DFT results

Task: estimate the HSE result for In2Al5Sb4As3 (#160) (at 3 GPa).
Answer: cell volume per atom 27 Å^3/atom

Q: What does B3LYP give for ordered Mg0.5Zn0.5S (#156) (at 2 GPa)?
A: The calculated minimum direct energy gap is 4.069 eV.

Task: estimate the Stillinger-Weber (force field) result for Cd7S2Se3Te2 (R3m).
Answer: Voigt–Reuss–Hill shear modulus 27.99 GPa, polycrystalline Young's modulus (Hill) 70.88 GPa, elastic constant C11 87.49 GPa, elastic constant C12 31.36 GPa, elastic constant C13 30.04 GPa and elastic constant C33 97.45 GPa

Q: What does GGA-PBEsol give for cuprite (red copper oxide)?
A: The cell volume per atom is 13 Å^3/atom.
In the lab, it shows a volume of 12.97 Å³/atom (diffraction).

Q: What does SCAN give for SrAgBi (#194)?
A: The formation energy per atom is -0.7 eV per atom.

Q: What does MS1 give for Rb2PdH6 (#225) (remark: doubtful)?
A: The directionally averaged hole effective mass (harmonic mean) is 4.671 m₀.

Q: What does SOGGA give for ordered In0.25Ga0.75N (#25) (at 16 GPa)?
A: The calculated minimum direct energy gap is 1.159 eV.
Experiment gives In0.25Ga0.75N (alloy, P63mc) a band gap of 2.55 eV (film, 105 nm, 295 K, optical transmission).

Task: estimate the LDA result for GaAl2PAs2 (#44).
Answer: cell volume per atom 22 Å^3/atom

Task: estimate the HSE result for KCaP (P-62m).
Answer: calculated minimum direct energy gap 1.205 eV and directionally averaged hole effective mass (harmonic mean) 0.909 m₀

Task: estimate the GGA-PBEsol result for FeRuB2 (#44).
Answer: unit-cell edge length a 2.804 Å, unit cell dimension b 4.773 Å, lattice parameter c 5.522 Å, ρ 8.024 g/cm^3 and mean nearest-neighbour distance 1.906 Å

Q: What does DD-PBE0 give for Zr2Pt2GaSb (#122) (+0.8% uniaxial strain along [110])?
A: The calculated minimum direct energy gap is 1.275 eV.

Task: estimate the GGA-PBEsol result for AgZn2AlSe2S2 (Fmm2).
Answer: electron effective mass 0.15 m₀

Q: What does LDA give for V6PtGa (Pm-3)?
A: The formation energy per atom is -0.3 eV per atom.

Q: What does PET-OMat-S (machine-learned potential) give for CdHg2Zn2Se5 (I-4m2) (-1% biaxial strain in the (001) plane)?
A: The lowest Γ-point phonon frequency excluding acoustic modes (imaginary reported as negative) is 22.35 cm-1.

Q: What does HISS+SOC give for MgGeP2 (I-42d) (-1% biaxial strain in the (100) plane)?
A: The calculated minimum direct energy gap is 2.278 eV, the elastic strain energy is 1.588 meV per atom and the mean in-plane stress σ∥ (positive = tensile) is -1.186 GPa.
Experimentally, unstrained MgGeP2 (sphalerite, F-43m) has a band gap of 2.0 eV.

Q: What does PET-OMAD-S (machine-learned potential) give for TiPd2Sn (#123)?
A: The lowest Γ-point phonon frequency excluding acoustic modes (imaginary reported as negative) is 97.98 cm-1.